Computed values

| compound | space group | case | method | remark | computed bandgap [eV] | expt. |
|---|---|---|---|---|---|---|
| CuAu-ordered InGaP2 | P-4m2, no. 115 | - | HSE06@PBE | - | 1.5 | Ga0.5In0.5P (alloy, F-43m): band gap 1.9 eV (298 K, direct, random alloy (disordered Ga/In)) |
| WSSe | P-6m2, no. 187 | - | GFN1-xTB (tight binding) | doubtful: it relaxed to a cell whose proportions differ from the given one's by over 8% | 1.2 | WSSe (P3m1): optical gap 1.89 eV (film, 1 layer, 4 K, reflectance contrast and photoluminescence) |
| hcp Zn | P63/mmc, no. 194 | +2% strain applied along the [0001] axis | PBE | - | 0.0 | unstrained Zn (P63/mmc): band gap 0 eV (a metal, no gap) |
| ScSb3Se2Te4 | R3m, no. 160 | - | PBE+D3(BJ) | - | 0.2 | - |
| RuGa | Pnma, no. 62 | - | PBEsol | - | 0.0 | - |
| In2PN | P-4m2, no. 115 | - | HSE06 | - | 0.0 | - |
| AuGaSeTe | P-6m2 | on the lattice of InGaSeTe | PBE+D3 | - | 0.0 | - |
| LiTiO3 | P4mm, no. 99 | - | r2SCAN+rVV10 | - | 0.0 | - |
| ScYO3 | Cm, no. 8 | - | HSE03 | - | 5.2 | ScYO3 (amorphous): band gap 6.0 eV (film) |
| MgZnSi2As4 | I-4, no. 82 | -2.4% strain applied along the [110] axis | HSE06@PBE | - | 1.9 | - |
| NaPdPSe4 | I4/mcm | -1.5% biaxial strain in the (100) plane | PBEsol | - | 0.7 | - |
| ZrSiO4 | Fmmm, no. 69 | - | HSE06@PBE | - | 5.9 | ZrSiO4 (body-centred tetragonal, I41/amd): band gap 6.5 eV (approximate experimental value) |
| TiSiO4 | P2, no. 3 | +2.25% strain applied along the [010] axis | r2SCAN | - | 4.4 | - |
| InAlGa2S6 | Cm, no. 8 | - | PBE+D3 | - | 1.5 | - |
| Pt6GeSi2 | P-6 | +2% uniaxial strain along [0001], other dimensions held | PBEsol | - | 0.0 | - |
| BN | F-43m, no. 216 | (001) plane strained biaxially by +2%, remaining dimensions unchanged | GW (G₀W₀@PBE) | - | 5.6 | unstrained BN (zincblende, F-43m): band gap 6.4 eV (300 K, indirect) |
| LaAgSeTe | P21/c, no. 14 | - | PBE0@PBE | - | 2.0 | - |
| GeSiO4 | Fmmm, no. 69 | P = 12 GPa | PBE+D3 | - | 4.3 | - |
| CuI | P4/nmm, no. 129 | - | HSE06 | - | 2.8 | CuI (sphalerite, F-43m): band gap 2.95 eV (298 K, direct) |
| Mg2SnGeO6 | R3 | - | PBE | - | 2.4 | - |
| HfSiO4 | F-43m, no. 216 | -3.6% axial strain along [111] at fixed cross-section | PBEsol | - | 4.9 | unstrained HfSiO4 (amorphous): band gap 6.0 eV |
| W3ZrS4Se4 | P-6m2, no. 187 | under biaxial strain of -2.4% in the (0001) plane | PBEsol | - | 0.0 | - |
| K6MnTe4 | P63mc, no. 186 | ferromagnetically ordered | SCAN | - | 1.7 | - |
| Al5InAs6 | Cm | on the lattice of InGa5As6 | HSE06@PBE | - | 2.1 | - |